Calculated properties

Experimentally, unstrained BaTiO3 (Pm-3m) has a volume of 12.89 Å³/atom (diffraction). PBEsol predicts that cubic BaTiO3 (-4.5% (001) biaxial strain) has a volume of 12 Å³ per atom. PET-OMat-S (machine-learned potential) predicts that rhombohedral ordered ZnS0.2Se0.8 in R3m, #160 has a volume of 23 Å³ per atom.